With SCAN, we obtain for hexagonal Ru6Ge2Si [P-6] (fixed Pd6Ge2Si cell) a density of states N(E) averaged over approximately EF ± 0.2 eV of 0.914 states/eV per atom, a near-EF spin polarization of -44.72 % and a maximum site-projected spin moment of 0.767 μ_B. Calculations on monoclinic ordered Hf0.5Zr0.5Cl4 [P2] (ε_biax = +1.5% in the (001) plane, all other strains zero) with r2SCAN+D3(BJ) yield an average nearest-neighbour interatomic distance of 2.384 angstrom, a d_min(Hf–first shell) of 2.302 angstrom and a longest center-to-vertex distance in the Hf coordination polyhedron of 2.638 angstrom. Calculations on a 2D sheet of WS2 (biaxial strain ε∥ = +3%) with PET-OMat-S+D3(BJ) (machine-learned potential) (remark: without LO-TO splitting) yield a highest-frequency Γ mode without LO–TO splitting of 419 cm-1. In experiments on ZnSe (P63mc), the volume is 22.39 Å³/atom (diffraction). With PET-MAD-S 1.6 (machine-learned potential), we obtain for wurtzite ZnSe an average volume per atom of 22.8 Å³/atom. Calculations on MgPt3N3F3 [Pm] (-3% biaxial strain in the (001) plane, other dimensions held) with PET-MAD-S 1.6 (machine-learned potential) yield a strain energy Es of 31.77 meV atom⁻¹ and an average in-plane stress (tensile positive) of -12.79 GPa. Calculations on trigonal ScCuS2 [P3m1] (ε = -2.4% along [0001], all other strain components zero) with MACE-MPA-0 (machine-learned potential) yield a strain energy Es of 5.088 meV atom⁻¹ and a uniaxial stress (+ tensile, − compressive) of -3.781 GPa. Calculations on a 2D sheet of CrOBr (biaxial strain ε∥ = -1.5%) with optB86b-vdW yield an electron affinity χ of 4.64 eV. With TPSS, we obtain for a 2D sheet of GeCrTe3 an electron affinity χ of 4.56 eV. With PBE+D3, we obtain for tetragonal MgSnO2 [P42mc] (remark: doubtful: it includes the strain energy of another functional's geometry) an E_f of -1.79 eV/atom. Calculations on Ta3AlC2 MAX phase (ε = +3% along [0001], all other strain components zero) with DFT-LDA yield an average nearest-neighbour interatomic distance of 2.304 angstrom, a d_min(Ta–first shell) of 2.178 angstrom and a longest center-to-vertex distance in the Ta coordination polyhedron of 2.211 angstrom. With DFT (PBE), we obtain for Al3BN4 [P-43m] (+3.6% biaxial strain in the (001) plane, other dimensions held) a calculated band-gap energy of 3.13 eV. With PET-OMat-S (machine-learned potential), we obtain for monoclinic ordered Si0.5Ge2.5N4 [Pm] (biaxially strained by +3% in the (001) plane) an average volume per atom of 12.8 Å³/atom.